{"compound": "cubic vanadium monoxide", "method": "DFT-PBE", "remark": "not the ground state", "formation energy from the elements [eV atom⁻¹]": -1.5, "measured": "formation enthalpy = -100 kcal/mol (298 K)"}
{"compound": "Fe2SmBSi", "space_group": "Cmcm, No. 63", "method": "DFT-PBE", "formation energy from the elements [eV atom⁻¹]": -0.4}
{"compound": "CrIn2F4", "space_group": "I4/mmm, No. 139", "method": "DFT-r2SCAN", "formation energy from the elements [eV atom⁻¹]": -2.1}
{"compound": "zirconium ditelluride", "space_group": "P-3m1, No. 164", "method": "DFT-PBEsol", "formation energy from the elements [eV atom⁻¹]": -0.9, "measured": "formation enthalpy = -294.1 kJ/mol (powder, 298.15 K, fluorine combustion calorimetry)"}